First-principles data

AlAg(100) surface in P4/mmm (12.8 Å slab) was studied in r2SCAN meta-GGA, where its calculated bandgap energy equals 0.0 eV.
Experiment gives MnPt3 (Pm-3m) an ordered moment of 3.72 μB (for Mn, Mn site, incompletely ordered alloy, polarized neutron diffraction). L12 MnPt3 in Pm-3m was studied in HSE06 hybrid DFT, where its density of states N(E) averaged over approximately E$_F$ ± 0.4 eV equals 0.519 states/eV per atom, its spin polarization near the Fermi level equals 14.44 % and its max. atomic spin moment m$_s$ equals 4.357 μB.
Within PET-OMat-S (machine-learned potential), Zn$_8$AgSc$_3$ in P3m1 is found to have a bulk modulus K of 79 GPa.
Within r2SCAN meta-GGA, antiperovskite Sr$_3$GeO(001) surface in Pnma (14.1 Å slab) (remark: doubtful: the cell's symmetry or starting geometry may have kept it from a lower structure) is found to have a γ$_{surf}$ of 0.6 J/m².
Within r2SCAN meta-GGA, SnSc$_4$C$_2$Se(11$\bar{2}$0) surface in P$\bar{6}$m2 (5.1 Å slab) is found to have an average nearest-neighbor distance ⟨d$_{NN}$⟩ of 2.326 Å, a film thickness (nucleus to nucleus) of 4.503 Å and a shortest nearest-neighbor distance of 2.097 Å.
Au substituting for Zn in MoZn6 in Fm-3m (1 in 24) was studied in r2SCAN meta-GGA, where its energy of substitution equals 0.4 eV.
Within DFT (PBEsol), Fe6Ga2B in P-62m is found to have a net spin moment of 1.4 Bohr magnetons per atom.
Within r2SCAN meta-GGA, a neutral vacancy on the N sublattice ($\mathrm{V_{N}}$) (next to 6 Zr) in Zr$_3$HfN$_4$ in P$\bar{6}$m2 (32-atom simulation cell, with respect to the elemental phases) is found to have a formation energy of 3.8 eV.
Bi$_3$PtBa in Pmn2$_1$ was studied in DFT (PBEsol), where its θ$_D$^el equals 128.0 K.
As measured, undoped ZnCu2SiS4 (wurtz-stannite, Pmn21) has a band gap of 3.1 eV (indirect, E parallel to c, extrapolated to 0 K). A Te substitutional on S ($\mathrm{Te_{S}}$) (site 1 of 3) in wurtz-stannite ZnCu$_2$SiS$_4$ (site fraction 1/16) was studied in DFT-LDA, where its calculated width of the largest electronic gap close to E$_F$ equals 0.944 eV and its calculated energy separation between the highest filled and lowest empty states equals 0.944 eV.
Within SevenNet-0 (machine-learned potential), Nb$_2$SrO$_6$ in Pbam is found to have a θ$_D$^el of 421.3 K.
Zn$_5$TeS$_2$Se$_2$ in P1 was studied in PET-MAD-S 1.6 (machine-learned potential), where its bulk modulus K equals 62 GPa.
GaAuCa$_2$(010) surface in Amm2 (6.1 Å slab) was studied in DFT (PBEsol), where its work function φ equals 3.2 eV.
W$_5$Ta$_4$(10$\bar{1}$0) surface in P$\bar{3}$m1 (11.7 Å slab) was studied in DFT (PBEsol), where its γ$_{surf}$ equals 3.6 J/m².
Within DFT (PBEsol), the (11-20) surface of Sc2PAs in P63/mmc (7.5 Å film) is found to have a work function φ of 4.2 eV.
Within MACE-MPA-0 (machine-learned potential), RhRuZrHf(110) surface in F$\bar{4}$3m (4.6 Å slab) is found to have a γ$_{surf}$ of 1.6 J/m².
Within PET-OMat-S (machine-learned potential), GaFeMn(110) surface in I4mm (7.3 Å slab) is found to have a γ$_{surf}$ of 1.8 J/m².
Within r2SCAN meta-GGA, neutral antisite Y on the Sc sublattice ($\mathrm{Y_{Sc}}$) (site 3 of 5) in Sc$_5$Y$_3$N$_8$ in Pm (32-atom supercell) is found to have a mean radial displacement of the defect's first coordination shell (positive outward) of 0.061 Å and a largest atomic shift in the host crystal of 0.074 Å.
Within r2SCAN meta-GGA, LaBa$_8$(100) surface in I4/mmm (19.0 Å slab) is found to have an average nearest-neighbor distance ⟨d$_{NN}$⟩ of 4.176 Å, a film thickness (nucleus to nucleus) of 17.35 Å and a shortest nearest-neighbor distance of 4.113 Å.
Zr2ZnN in Cmcm was studied in DFT (PBEsol), where its density of states N(E) averaged over approximately E$_F$ ± 0.2 eV equals 0.494 states/eV per atom, its VRH shear modulus G equals 86.54 GPa, its VRH Young's modulus equals 218.3 GPa, its Poisson's ratio ν$_H$ in the Hill approximation equals 0.262, its longitudinal acoustic velocity (polycrystalline average) equals 6.124 km/s and its transverse wave speed c$_T$ in a polycrystalline solid equals 3.480 km/s.
In experiments on Er (P63/mmc), the band gap is 0 eV (a metal, no gap). hcp Er was studied in HISS, where its calculated bandgap energy equals 0.0 eV.
Neutral antisite Ga on the Te sublattice ($\mathrm{Ga_{Te}}$) in GaY$_4$TeSe$_2$ in P2/m (32-atom supercell) was studied in r2SCAN+SOC, where its density of states N(E) averaged over approximately E$_F$ ± 0.4 eV equals 0.342 states/eV per atom.
Within HSEsol, In2SnTe in I-42d is found to have a calculated energy separation between the highest filled and lowest empty states of 0.196 eV.
Within r2SCAN meta-GGA, OsAcRb$_2$O$_6$(110) surface in Fm$\bar{3}$m (12.3 Å slab) is found to have a density of states N(E) averaged over approximately E$_F$ ± 0.2 eV of 0.556 states/eV per atom.
Within DFT (PBEsol), Zr$_2$Sb(100) surface in I4/mmm (4.1 Å slab) is found to have a calculated bandgap energy of 0.0 eV.
Within DFT (PBEsol), a Ta substitutional on Cd ($\mathrm{Ta_{Cd}}$) in CdCu$_2$SiS$_4$ in Pmn2$_1$ (site fraction 1/4) is found to have an energy of substitution of 2.5 eV.
As measured, undoped MgTe (F-43m) has a band gap of 3.5 eV (quoted in the Experimental column of Table 1). Ge substituting for Te in NiAs-type MgTe in P63/mmc (4.17% Ge) was studied in r2SCAN meta-GGA, where its calculated width of the largest electronic gap close to E$_F$ equals 0.619 eV and its calculated energy separation between the highest filled and lowest empty states equals 0.619 eV.
A neutral vacancy on the C sublattice ($\mathrm{V_{C}}$) (next to 6 Ti) in Al$_2$WTi$_3$C$_2$ in P3m1 (32-atom simulation cell, with respect to the elemental phases) was studied in PET-OMAD-S (machine-learned potential), where its formation energy equals 3.0 eV.
A neutral As vacancy in GaAl3P2As2 in Amm2 (32-atom cell) was studied in LAK, where its net magnetic moment of the simulation cell (spin only) equals 1 μB and its max. atomic spin moment m$_s$ equals 0.081 μB.
Within PET-OMat-S (machine-learned potential), MnCu$_4$Te$_3$Se in Cm is found to have a bulk modulus K of 53 GPa.
Hg$_3$ZnBeTe$_5$ in Pm was studied in r2SCAN meta-GGA, where its calculated bandgap energy equals 0.3 eV.
AlNiCa(010) surface in Pbcm (11.2 Å slab) was studied in SevenNet-l3i5 (machine-learned potential), where its γ$_{surf}$ equals 1.2 J/m².